Calculated properties

α-CsCl [Pm-3m], -1.5% biaxial strain in the (111) plane by PBEsol => theoretical lowest direct bandgap 5.188 eV [experiment: unstrained CsCl (Pm-3m): band gap = 8.3 eV]
In$_2$GaAl$_3$N$_6$ [Cm, #8] by PBE => theoretical lowest direct bandgap 1.706 eV
Cs2SnGeBr6 [P4/mmm] by PBEsol0 => theoretical lowest direct bandgap 1.203 eV [experiment: Cs2SnGeBr6 (alloy, Pm-3m): band gap = 1.9 eV (diffuse reflectance)]
Li8TiO6 [P63cm] by PBEsol+U => theoretical lowest direct bandgap 4.278 eV
SnPb$_3$Se$_3$Te [Pm, #6] by B3LYP (remark: doubtful: the step to a band edge, which was taken from another method's bands, may not hold here) => theoretical lowest direct bandgap 0.947 eV
ordered Mg$_{0.5}$Cd$_{0.25}$Zn$_{0.25}$O [Pm, #6] by HSE06 => theoretical lowest direct bandgap 2.708 eV
ordered Ga$_{0.6}$Al$_{0.4}$Sb [Imm2, #44] by HSE06@PBE => theoretical lowest direct bandgap 1.185 eV [experiment: Ga0.6Al0.4Sb (alloy, F-43m): band gap = 1.16 eV (300 K, cast ingot, p-type 8.6e17 to 2.8e18 cm-3, optical)]
ZnSn$_2$GeO$_4$ [Cm, #8], at 8 GPa by rev-vdW-DF2 => theoretical lowest direct bandgap 1.221 eV
CsCl-type CsI [Pm-3m] by SCAN => theoretical lowest direct bandgap 4.568 eV [experiment: band gap = 6.0 eV]
ordered Sr$_{0.5}$Ca$_{0.5}$Mo$_{0.5}$W$_{0.5}$O$_4$ [I$\bar{4}$, #82] by PBE => theoretical lowest direct bandgap 3.703 eV
WTe2, sheet by LDA => theoretical lowest direct bandgap 1.262 eV
K2SiF6 [Fm-3m], +1% biaxial strain in the (111) plane, other dimensions held by HSE06@PBE => theoretical lowest direct bandgap 10.33 eV [experiment: unstrained K2SiF6 (Fm-3m): optical gap = 9.6 eV (powder, 7.3 K, exciton peak in synchrotron VUV luminescence excitation spectrum)]